At the PBEsol level, tetragonal ordered Mg₀.₅Zn₀.₅Te (space group P4̄m2) (remark: without LO-TO splitting) shows a highest zone-center phonon frequency of 276 cm-1.
At the PET-OMAD-S (machine-learned potential) level, rock-salt zinc oxide (space group Fm3̄m) (remark: without LO-TO splitting) shows a highest zone-center phonon frequency of 249 cm-1. Measurements on ZnO (P63mc) find a highest zone-centre phonon of 551.7 cm⁻¹ (single crystal, 10 K, inelastic neutron scattering).
At the PBEsol level, zincblende magnesium telluride (remark: without LO-TO splitting) shows a highest zone-center phonon frequency of 238 cm-1. Experiment gives MgTe (phase not stated) a zone-centre TO phonon of 235 cm⁻¹ (300 K, Raman spectroscopy).
According to PET-MAD-S 1.6 (machine-learned potential), Ta2MoN3 (space group P-6m2) (remark: without LO-TO splitting) has a highest zone-center phonon frequency of 783 cm-1.
At the PBEsol level, MgZnO2 (space group R3m) (-0.75% biaxial strain in the (0001) plane) (remark: without LO-TO splitting) shows a highest zone-center phonon frequency of 548 cm-1.
At the PBEsol level, RhCuAl2 (space group P4/mmm) (remark: without LO-TO splitting) shows a highest zone-center phonon frequency of 371 cm-1.
According to PBEsol, GaAlN2 (space group R-3m) (remark: without LO-TO splitting) has a highest zone-center phonon frequency of 683 cm-1.
According to PBE+D3(BJ), trigonal MgLi₂O₂ (space group P3̄m1) (remark: without LO-TO splitting) has a highest zone-center phonon frequency of 622 cm-1.
According to PBEsol, trigonal W₂Nb (space group P3̄m1) (remark: without LO-TO splitting) has a highest zone-center phonon frequency of 240 cm-1.
At the PBEsol level, tetragonal AlAg (space group P4/nmm) (remark: without LO-TO splitting) shows a highest zone-center phonon frequency of 278 cm-1.
According to LDA, L10 titanium aluminide (at 8 GPa) (remark: without LO-TO splitting) has a highest zone-center phonon frequency of 353 cm-1.
At the PBEsol level, alpha-titanium (remark: without LO-TO splitting) shows a highest zone-center phonon frequency of 192 cm-1.